* LaAg2Sn (space group P63/mmc): DFT (r2SCAN) unit-cell parameter a 4.811 Å, c 9.645 Å
* 3R β-CuCNS, Cu-site Co ($\mathrm{Co_{Cu}}$), Co doping level: 25%: DFT (r2SCAN) unit-cell parameter a 3.740 Å, c 16.52 Å, mean shortest interatomic distance from the doping site 1.888 Å, ΔV$_{atom}$/V$_{atom}$ -1.574 %
* MgPb$_2$Se$_3$ (space group P$\bar{3}$m1, No. 164), Se-site I ($\mathrm{I_{Se}}$) (next to 6 Pb), 1 out of 12: DFT (r2SCAN) unit-cell parameter a 4.177 Å, c 10.76 Å, avg. dopant–NN distance (6 neighbors) 3.263 Å, ΔV$_{atom}$/V$_{atom}$ 2.350 %
* Li$_2$HgBr$_4$ (space group P$\bar{4}$2m, No. 111), Hg-site In ($\mathrm{In_{Hg}}$), 1 out of 4: DFT (r2SCAN) unit-cell parameter a 5.923 Å, c 5.898 Å, avg. dopant–NN distance (4 neighbors) 2.767 Å, ΔV$_{atom}$/V$_{atom}$ 1.348 %
* Sr$_2$Ir$_3$Rh (space group R$\bar{3}$m, No. 166), Sr-site Eu ($\mathrm{Eu_{Sr}}$), 1 out of 8: DFT-PBEsol unit-cell parameter a 5.353 Å, c 13.42 Å, avg. dopant–NN distance (16 neighbors) 3.145 Å, ΔV$_{atom}$/V$_{atom}$ -0.235 %
* monoclinic zinc diarsenide, As-site Cl ($\mathrm{Cl_{As}}$) (site 3 of 4), 1 out of 16: DFT (r2SCAN) unit-cell parameter a 9.014 Å, lattice parameter b 7.761 Å, c 8.102 Å, avg. dopant–NN distance (4 neighbors) 2.815 Å, ΔV$_{atom}$/V$_{atom}$ -0.739 %
* NiAs-type magnesium telluride (space group P6$_3$/mmc, No. 194), Mg-site Cr ($\mathrm{Cr_{Mg}}$), 1 out of 24: DFT (r2SCAN) unit-cell parameter a 4.203 Å, c 6.852 Å, avg. dopant–NN distance (6 neighbors) 2.932 Å, ΔV$_{atom}$/V$_{atom}$ -0.407 %
* Sc$_4$CuC$_2$Sb (space group P$\bar{6}$m2, No. 187): DFT (r2SCAN) unit-cell parameter a 3.401 Å, c 13.48 Å
* ordered In$_{0.5}$Ga$_{0.5}$P$_{0.25}$Sb$_{0.75}$ (space group R$\bar{3}$m, No. 166): DFT (r2SCAN) unit-cell parameter a 4.007 Å, c 41.49 Å, calculated density 6.610 g cm⁻³, mean distance to the closest neighbouring atom 2.794 Å, minimum distance between any two atoms 2.757 Å
* KZrTe$_2$, slab model of the (11$\bar{2}$0) surface, ~8 Å thick, indexed on the ordered crystal's axes: DFT-PBEsol unit-cell parameter a 7.023 Å, lattice parameter b 8.790 Å, mean distance to the closest neighbouring atom 2.957 Å, thickness t measured between outermost atomic centres 6.890 Å
* antiperovskite Ba$_3$SnO (space group Pm$\bar{3}$m, No. 221): DFT (r2SCAN) unit-cell parameter a 5.468 Å; vs measured: a = 5.448 Å (diffraction)
* C54 TiSi2 (space group Fddd), In substituting for Si, 1 in 24: DFT (r2SCAN) unit-cell parameter a 4.816 Å, lattice parameter b 8.284 Å, c 8.585 Å, avg. dopant–NN distance (10 neighbors) 2.759 Å, ΔV$_{atom}$/V$_{atom}$ 2.260 %
* Pb$_7$SeTe$_6$ (space group P$\bar{1}$, No. 2): DFT (r2SCAN) unit-cell parameter a 4.585 Å, lattice parameter b 10.26 Å, c 11.23 Å
* Mo$_3$Al$_8$ (space group C2/m, No. 12), Mo-site Ti ($\mathrm{Ti_{Mo}}$) (12-fold site), 1 out of 9: DFT (r2SCAN) unit-cell parameter a 9.205 Å, lattice parameter b 3.654 Å, c 9.987 Å, avg. dopant–NN distance (12 neighbors) 2.769 Å, ΔV$_{atom}$/V$_{atom}$ 0.400 %
* Bi$_2$STeCl$_2$ (space group P3m1, No. 156), Te-site Sb ($\mathrm{Sb_{Te}}$), Sb doping level: 11.1%: r2SCAN+D3(BJ) unit-cell parameter a 4.121 Å
* BaTi4O6 (space group P4/mmm): DFT (r2SCAN) unit-cell parameter a 4.009 Å, c 8.234 Å
* In2GaAl3Sb6 (space group P3m1): DFT (r2SCAN) unit-cell parameter a 4.454 Å, c 21.83 Å
* BaSi2-type strontium digermanide, Sr-site Ba ($\mathrm{Ba_{Sr}}$) (9-fold site), 1 out of 8: DFT (r2SCAN) unit-cell parameter a 8.879 Å, lattice parameter b 6.619 Å, c 11.29 Å, avg. dopant–NN distance (9 neighbors) 3.401 Å, ΔV$_{atom}$/V$_{atom}$ 2.071 %
* Ag3Cu2 (space group I4/mmm), Li substituting for Cu, 1 in 10: DFT (r2SCAN) unit-cell parameter a 2.832 Å, c 18.71 Å, avg. dopant–NN distance (12 neighbors) 2.679 Å, ΔV$_{atom}$/V$_{atom}$ 0.276 %
* ordered Hf$_{0.8}$Zr$_{0.2}$Co (space group P4/mmm, No. 123): DFT (r2SCAN) unit-cell parameter a 3.176 Å, c 15.91 Å, calculated density 11.38 g cm⁻³, mean distance to the closest neighbouring atom 2.745 Å, minimum distance between any two atoms 2.735 Å
* La2ScAg (space group P4mm): DFT (r2SCAN) unit-cell parameter a 3.591 Å, c 8.906 Å, calculated density 6.226 g cm⁻³, mean distance to the closest neighbouring atom 3.178 Å, minimum distance between any two atoms 2.898 Å
* L12 Pt3Sn (space group Pm-3m), Au substituting for Sn, 1 in 8: DFT (r2SCAN) unit-cell parameter a 4.019 Å, avg. dopant–NN distance (12 neighbors) 2.856 Å, ΔV$_{atom}$/V$_{atom}$ -0.450 %
* Ta5Mo (space group C2/m): DFT (r2SCAN) unit-cell parameter a 4.638 Å, lattice parameter b 13.95 Å, c 3.267 Å
* Au$_2$ZnGa$_2$ (space group P6$_3$/mmc, No. 194): DFT (r2SCAN) unit-cell parameter a 4.042 Å, c 13.13 Å
* Cs$_2$RbAsF$_6$ (space group Fm$\bar{3}$m, No. 225): hybrid DFT (HSE06) unit-cell parameter a 9.509 Å, calculated density 4.173 g cm⁻³, mean distance to the closest neighbouring atom 2.384 Å, minimum distance between any two atoms 2.056 Å
* PdNb$_2$S$_6$ (space group C2/m, No. 12): r2SCAN+D3(BJ) unit-cell parameter a 11.80 Å, lattice parameter b 3.275 Å, c 9.949 Å
* Y$_4$Ge$_2$N (space group I4/mmm, No. 139), Ge-site Si ($\mathrm{Si_{Ge}}$), 1 out of 10: DFT (r2SCAN) unit-cell parameter a 4.575 Å, c 15.26 Å, avg. dopant–NN distance (9 neighbors) 3.125 Å, ΔV$_{atom}$/V$_{atom}$ -0.050 %
* Ta$_2$GaC MAX phase (space group P6$_3$/mmc, No. 194), Ga-site Mn ($\mathrm{Mn_{Ga}}$), 1 out of 8: DFT (r2SCAN) unit-cell parameter a 3.100 Å, c 13.67 Å, avg. dopant–NN distance (12 neighbors) 2.972 Å, ΔV$_{atom}$/V$_{atom}$ 0.392 %
* Ca4MgAg5 (space group P4/mmm), In substituting for Mg, 1 in 4: DFT (r2SCAN) unit-cell parameter a 3.622 Å, c 18.08 Å, avg. dopant–NN distance (8 neighbors) 2.995 Å, ΔV$_{atom}$/V$_{atom}$ 0.314 %
* orthorhombic mercury oxide, Hg-site Bi ($\mathrm{Bi_{Hg}}$), 1 out of 16: r2SCAN+D3(BJ) unit-cell parameter a 6.777 Å, c 3.525 Å, avg. dopant–NN distance (2 neighbors) 2.273 Å, ΔV$_{atom}$/V$_{atom}$ -0.248 %
* ordered In$_2$SSe$_{1.5}$Te$_{0.5}$ (space group Pm, No. 6): HSE06+D3 unit-cell parameter a 6.973 Å, lattice parameter b 3.939 Å, c 9.861 Å, calculated density 5.451 g cm⁻³, mean distance to the closest neighbouring atom 2.566 Å, conventional unit-cell parameter β 93.03 degrees
* CaWO$_4$ (calcium tungsten oxide) (space group I4$_1$/amd, No. 141), O-site N ($\mathrm{N_{O}}$), 1 out of 24: hybrid DFT (HSE06) unit-cell parameter a 7.405 Å, c 6.692 Å, mean shortest interatomic distance from the doping site 1.851 Å, ΔV$_{atom}$/V$_{atom}$ 0.615 %